compound & space group & case & method & remark & result & lab value \\
\hline
α-lithium orthoborate & - & - & RPBE & - & high-frequency dielectric constant 2.58 & - \\
Pb4(BO3)2(SO4) & P21/c & - & PBE0 & - & computed band gap 4.9 eV & band gap = 4.03 eV (monoclinic) \\
hexagonal diiron phosphide & - & - & DFT-PBE & - & E$_{form}$ -0.5 eV/atom & formation enthalpy = -161 kJ/mol (298 K) \\
eta-AuSn$_4$ & Ccce, orthorhombic & - & HSEsol & - & E$_{form}$ 0.0 eV/atom & AuSn4 (phase not stated): formation enthalpy = -9.25 kcal/mol, or -0.0802 eV/atom (298.15 K) \\
potassium peroxide & Cmce, orthorhombic & - & r2SCAN+D4 & - & computed band gap 3.0 eV & - \\
delta-molybdenum mononitride & P6$_3$mc, hexagonal & - & BEEF-vdW & - & cell volume per atom 10 A^3/atom & volume = 10.01 Å³/atom (diffraction) \\
columbite cobalt niobate & - & - & PBE+U & - & lattice parameter along the a axis 14.276 angstrom; unit-cell parameter b 5.815 angstrom; unit-cell parameter c 5.083 angstrom & a = 14.134, b = 5.702, c = 5.038 Å (orthorhombic columbite, 2.5 K, Pbcn setting, diffraction, on the paper's own axes) \\
monoclinic gallium oxide & - & - & DFT-r2SCAN & - & computed band gap 3.0 eV & band gap = 4.85 eV (beta, monoclinic) \\
Pb$_2$MnO$_4$ & P$\bar{4}$2$_1$c, tetragonal & - & B3LYP & - & lattice parameter along the a axis 13.170 angstrom; unit-cell parameter c 5.192 angstrom & a = 12.773, c = 5.142 Å (diffraction) \\
argyrodite (Ag$_8$GeS$_6$) & - & - & r2SCANh & - & lattice parameter along the a axis 15.190 angstrom; unit-cell parameter b 7.501 angstrom; unit-cell parameter c 10.624 angstrom & a = 15.149, b = 7.476, c = 10.589 Å (diffraction, on the paper's own axes) \\
chromium gallium carbide & P6$_3$/mmc, hexagonal & - & optB86b-vdW & - & lattice parameter along the a axis 2.862 angstrom; unit-cell parameter c 12.424 angstrom & a = 2.88, c = 12.61 Å \\
B1 thorium monocarbide & - & - & MS2 & - & cell volume per atom 19 A^3/atom & - \\
natrotantite (Na$_2$Ta$_4$O$_{11}$) & - & using the r²SCAN-relaxed structure & G0W0 from r2SCAN & - & computed lowest direct bandgap 5.51 eV & smallest direct gap = 4.5 eV (powder, UV-vis diffuse reflectance) \\
Rb$_5$Li$_6$B$_{11}$O$_{22}$ & C2, monoclinic & - & r2SCAN+D4 & - & cell volume per atom 12 A^3/atom & volume = 12.34 Å³/atom (153 K, diffraction) \\
Co2MnSn & Fm-3m & - & vdW-DF3-opt2 & - & cell volume per atom 13 A^3/atom & volume = 13.57 Å³/atom (diffraction) \\
CaPtO$_3$ & Cmcm, orthorhombic & - & DFT-PBE & - & rigidity modulus μ of the isotropic aggregate 69.0 GPa; polycrystalline Young's modulus E 179 GPa; Poisson's ratio (polycrystalline average) 0.297; elastic stiffness constant C$_{11}$ 328 GPa; elastic stiffness constant C$_{12}$ 84.1 GPa; elastic stiffness constant C$_{13}$ 55.6 GPa & - \\
SrB6 & Pm-3m & - & LAK & - & E$_{form}$ -0.5 eV/atom & formation enthalpy = -50.4 kcal/mol, or -0.312 eV/atom (298 K) \\
hexagonal lanthanum bromide & P6$_3$/m, hexagonal & - & DFT-PBEsol & - & cell volume per atom 30 A^3/atom & volume = 30.98 Å³/atom (diffraction) \\
Ruddlesden-Popper Ba$_3$Zr$_2$S$_7$ & P4$_2$/mnm, tetragonal & r2SCAN+rVV10 optimized structure & HISS & - & computed lowest direct bandgap 2.01 eV & band gap = 1.28 eV (single crystal, 295 K, photoluminescence peak) \\
Sr2Co2O5 & Ima2 & - & r2SCANh & in its own antiferromagnetic order & net magnetization 0.0 μB/atom & - \\
hercynite (iron aluminate) & - & - & optB88-vdW & - & spin moment of iron 3.15 Bohr magnetons & - \\
CuSiO$_3$·H$_2$O dioptase & - & - & AM05 & - & computed lowest direct bandgap 0.64 eV & band gap = 3.8 eV (rhombohedral dioptase, hexahydrate, powder, 300 K, UV-VIS reflectance) \\
bismuthinite (Bi2S3) & Pnma & - & vdW-DF-cx & - & lattice parameter along the a axis 11.155 angstrom; unit-cell parameter b 3.978 angstrom; unit-cell parameter c 10.970 angstrom & a = 11.354, b = 3.991, c = 11.188 Å (diffraction, on the paper's own axes) \\
β-GaS & P63/mmc & - & optB88-vdW & - & speed of sound for longitudinal waves 4.04 km s⁻¹; S-wave velocity V$_S$ 2.36 km s⁻¹; Debye temperature T$_D$ 256 K & Debye temperature = 215 K (hexagonal) \\